Simulation summary

wurtzite InSb by PET-OMat-S (machine-learned potential) → volume 36.5 Å³/atom [measured: InSb (F-43m): volume = 33.98 Å³/atom (diffraction)]
tetragonal YZr2N3 [I4/mmm, No. 139], (001)-plane biaxial strain: +1% by WC → volume 12.8 Å³/atom
tetragonal Mo5Ru [P4/mmm, No. 123] by r2SCAN+SOC → volume 15.4 Å³/atom
monoclinic Be2Hg2SeS3 [Pm, No. 6] by optPBE-vdW → volume 20.9 Å³/atom
tetragonal YScS2 [P4/mmm, No. 123] by PET-OMAD-S (machine-learned potential) → volume 18.9 Å³/atom
BaSI [C2/m] by DFT (PBEsol) → volume 34.9 Å³/atom
tetragonal MnNi2CuN [P4/mmm, No. 123] by DFT (r2SCAN) (remark: not the ground state) → volume 10.8 Å³/atom
monoclinic SrCO3 [P21/m, No. 11] by DFT (LDA) → volume 12.5 Å³/atom [measured: SrCO3 (Pnma): volume = 12.95 Å³/atom (diffraction)]
orthorhombic Au3Zn2Al [Cmmm, No. 65], at 7.5 GPa by hybrid DFT (HSE06) → volume 15.1 Å³/atom
tetragonal TaPt2Ni [I-4m2, No. 119] by PET-OMat-S (machine-learned potential) → volume 14.8 Å³/atom
orthorhombic Ca2SeF2 [Fmmm, No. 69] by DFT (PBEsol) → volume 17.1 Å³/atom
tetragonal Al4NP2Sb [P-4m2, No. 115], (110)-plane biaxial strain: +0.8% by hybrid DFT (HSE06) → volume 19.2 Å³/atom
tetragonal Nb3Au2 [I4/mmm, No. 139], (001)-plane biaxial strain: -2.4% by DFT (r2SCAN) → volume 17.3 Å³/atom [measured: unstrained Nb3Au2 (I4/mmm): volume = 17.34 Å³/atom (diffraction)]
monoclinic Ag2Ga2SeSTe2 [C2, No. 5], (001)-plane biaxial strain: +0.5% by MACE-MPA-0 (machine-learned potential) → volume 27.8 Å³/atom
Ba6InGaO10 [I-42m], +3% biaxial strain in the (001) plane by hybrid DFT (HSE06) → volume 18.3 Å³/atom
hexagonal Pd3Ni3Ge2Si [P-62m, No. 189] by MACE-MPA-0 (machine-learned potential) → volume 13.4 Å³/atom
MoWO4 [P4/mmm] by HISS → volume 9.8 Å³/atom
monoclinic Sr2Ca2Mg2P2BiSb [Cm, No. 8] by OFR2 → volume 28.2 Å³/atom
tetragonal Mg2SeTe [I-42d, No. 122], (001)-plane biaxial strain: -1.2% by MACE-MPA-0 (machine-learned potential) → volume 30.1 Å³/atom
trigonal TiZr2S3Se3 [P3m1, No. 156] by rVV10 → volume 23.4 Å³/atom
VCu3 [P4/mmm] by DFT (LDA) → volume 11.3 Å³/atom
tetragonal WGe2 [I4/mmm, No. 139], [110] axis strained uniaxially by -1% by optB88-vdW → volume 15.8 Å³/atom
tetragonal Li2SrSiO4 [I-42m, No. 121] by SOGGA11 → volume 11.4 Å³/atom
tetragonal MgScZr2C [P4/mmm, No. 123] by AM05 → volume 18.9 Å³/atom
orthorhombic KSrI3 [Cmcm, No. 63], at 4 GPa by DFT (r2SCAN) → volume 37.2 Å³/atom
monoclinic ZrVC [P21/m, No. 11] by DFT (r2SCAN) → volume 14.3 Å³/atom
tetragonal LaAgSb [I41md, No. 109] by DFT (PBEsol) → volume 26.6 Å³/atom
Hf3InN [Pmmm] by PET-OMAD-S (machine-learned potential) → volume 17.6 Å³/atom
trigonal Ba3As6N8O6 [P-3, No. 147] by hybrid DFT (HSE06) → volume 15.0 Å³/atom
tetragonal ZnInGaTe4 [I-4, No. 82] by DFT (r2SCAN) → volume 32.5 Å³/atom
orthorhombic BaAgInGa2 [Imm2, No. 44] by DFT (LDA) → volume 23.0 Å³/atom
Ba2OsBiO6 [R-3], at 1.5 GPa by hybrid DFT (HSE06) (remark: not the ground state) → volume 15.1 Å³/atom